La₂NiZnSb₄ (P-4m2), biaxial ε∥ = -1.6%, (110) plane by GGA-PBEsol -> electronic DOS in a window of about ±0.2 eV centered on the Fermi energy 0.325 states/eV per atom, strain energy 5.367 meV atom⁻¹, average in-plane stress (σxx + σyy)/2 (tensile > 0) -2.291 GPa
ordered W₀.₇₅Mo₀.₂₅O₃ (Pmm2), biaxial ε∥ = -0.75%, (100) plane by GGA-PBEsol (remark: doubtful) -> harmonic mean of the directional hole effective masses 1.638 m_e
wurtzite HgTe, biaxial ε∥ = -0.75%, (11-20) plane by DFT-LDA -> lowest zone-center optical phonon frequency (negative if imaginary) 16.32 cm^-1
Ti₂WMoS₈ (P3m1) by rev-vdW-DF2 -> calculated electronic band gap 0.00 eV
CsBaInP₂ (P-4m2) by GGA-PBEsol -> calculated electronic band gap 0.00 eV
NaCrSe₂ (R-3m) by DFT-LDA -> mean atomic volume 19.4 Å³/atom [experiment: volume 20.34 Å³/atom (4 K, diffraction)]
VWO5 (I4mm) by GGA-PBEsol -> density 4.525 g/cm3, average distance from each atom to its closest neighbor 1.813 Å, lattice parameter a 5.087 Å, length of lattice vector c 8.928 Å, average nearest-neighbor distance at the 5-coordinate V site 1.817 Å
HfTaSe₄ (C2/m), biaxial ε∥ = -1%, (001) plane by PBE+D3(BJ) -> lattice parameter a 13.51 Å, lattice constant b 3.524 Å, length of lattice vector c 6.210 Å, density 8.461 g/cm3, average distance from each atom to its closest neighbor 2.610 Å, shortest Hf–X distance (X in the first shell) 2.641 Å
rock-salt CsF by PW91 -> bulk elastic modulus 25 GPa [experiment: bulk modulus 25 GPa (295 K, average of room-temperature measurements in Landolt-Börnstein)]
Bi₂Se₂Te, sheet by RPBE -> electron affinity 4.81 eV
K₂RuMoO₆ (P4/mmm) by r2SCAN meta-GGA -> electronic DOS in a window of about ±0.2 eV centered on the Fermi energy 0.317 states/eV per atom
Sc₃TaO₇ (C222₁) by GGA-PBE -> average electron effective mass 1.52 m_e
Co2NiSi6 (Immm), +0.5% uniaxial strain along [001] by MACE-MPA-0 (machine-learned potential) -> strain energy 0.208 meV atom⁻¹, longitudinal stress in uniaxial tension (+) or compression (−) 0.996 GPa
Li2Pt5Zn5 (Cmm2), -1.5% biaxial strain in the (001) plane by PET-MAD-S 1.6 (machine-learned potential) -> strain energy 4.766 meV atom⁻¹, average in-plane stress (σxx + σyy)/2 (tensile > 0) -3.111 GPa
Y₂F₃Cl₃ (P-6m2) by GGA-PBEsol (remark: doubtful) -> average distance from each atom to its closest neighbor 2.535 Å, length of lattice vector c 7.873 Å, average nearest-neighbor distance at the 5-coordinate Y site 2.542 Å
Al₄Ga₃As₇ (R3m) by GGA-PBE -> calculated electronic band gap 0.77 eV
GeSi₂O₆ (C2), at the lattice parameters of ZrSi₂O₆ by GGA-PBE -> calculated electronic band gap 3.41 eV
Y2CoTiO6 (Fm-3m), on the lattice of La2CoTiO6 by GGA-PBEsol -> calculated electronic band gap 0.00 eV
Ti₂TaNbSe₈ (C2/m) by GGA-PBEsol -> heat of formation -0.85 eV/atom
rutile-type ZrO₂ (P4₂/mnm) by revTPSS -> calculated Eg^dir 3.715 eV [experiment: ZrO2 (monoclinic, P21/c): smallest direct gap 5.3 eV (electron energy loss spectroscopy)]
RuSbS (P21/c), +0.75% uniaxial strain along [010] by GGA-PBEsol -> mean atomic volume 18.1 Å³/atom
Ta₂O₅ (Pmm2) by r2SCAN meta-GGA -> lattice parameter a 3.839 Å, lattice constant b 7.334 Å, length of lattice vector c 6.198 Å, density 8.409 g/cm3, average distance from each atom to its closest neighbor 1.937 Å, minimum pair distance r_min around Ta sites 1.920 Å [experiment: Ta2O5 (phase not stated): density 8.2 g/cm³ (printed as specific gravity)]
TiSi2C3 (I-4m2) by PET-OMat-S (machine-learned potential) -> heat of formation -0.12 eV/atom
ordered Cd₀.₅Zn₀.₅Se (P3m1), uniaxially strained by +1.5% along [0001] by PET-MAD-S 1.6 (machine-learned potential) -> mean atomic volume 25.9 Å³/atom